| Compound | Space group | Case | Functional | Remark | Calculated minimum direct band gap [eV] | expt. |
|---|---|---|---|---|---|---|
| boron nitride | P$\bar{6}$m2, hexagonal | 2D sheet, layer number N = 1 | r2SCAN meta-GGA | - | 5.368 | BN (hexagonal layered, P63/mmc): smallest direct gap 6.36 eV (film, 300 K, photocurrent excitation spectroscopy) |
| GeSi$_{2}$ (11$\bar{2}$0) | P3m1, trigonal | 3.9 Å layer with hydrogen surface passivation | GLLB-SC | - | 3.245 | - |
| MoSi$_{3}$C$_{4}$ (11$\bar{2}$0) | P3m1, trigonal | d$_{slab}$ = 6.2 Å | DFT (PBE) | doubtful: the gap is so narrow that the bands may be crossed or inverted | 0.173 | - |
| ordered Sn$_{0.75}$Ge$_{0.25}$ (11$\bar{2}$0) | P3m1, trigonal | 9.1 Å layer with hydrogen surface passivation | DFT-LDA | - | 0.556 | - |
| paraguanajuatite (bismuth(III) selenide) | - | - | PBE+D3(BJ) | - | 0.159 | band gap 0.27 eV (tetradymite, 298 K) |
| zinc-blende boron phosphide (110) | - | d$_{slab}$ = 11.2 Å | HSE06 hybrid DFT | - | 1.971 | BP (F-43m): smallest direct gap 4.25 eV (film, photo- and electroreflectance) |
| C2GaV(11-20) slab | R3m, no. 160 | 6.6 Å film | DFT-LDA | - | 0.608 | - |
| alpha-sodium aluminate | - | - | optB86b-vdW | - | 5.119 | - |
| In$_{3}$PAsSb (11$\bar{2}$0) | P3m1, trigonal | d$_{slab}$ = 8.9 Å | PBE+D3(BJ) | - | 0.825 | - |
| trigonal tellurium (0001) | - | d$_{slab}$ = 6.0 Å | DFT (PBEsol) | - | 0.960 | bulk Te (P3121): band gap 0.33 eV |
| palladium tetrafluoride | I4$_{1}$md, tetragonal | - | DFT (PBEsol) | - | 0.846 | - |
| rutile hafnia (001) | P4$_{2}$/mnm, tetragonal | d$_{slab}$ = 11.3 Å | HSE06@PBE | - | 5.139 | bulk HfO2 (monoclinic, P21/c): smallest direct gap 5.61 eV (powder, 300 K, diffuse reflectance) |
| GeAsSe | Pnna | - | DFT-LDA | - | 1.281 | - |
| GeHfO4 | Cmmm | (100) surface, 6.6 Å film | DFT (PBE) | - | 1.669 | - |
| WS3 | P4/ncc | - | HSE06@PBE | - | 1.399 | - |
| In$_{2}$CS (11$\bar{2}$0) | R3m, rhombohedral | d$_{slab}$ = 7.7 Å | HSE06 hybrid DFT | - | 1.258 | - |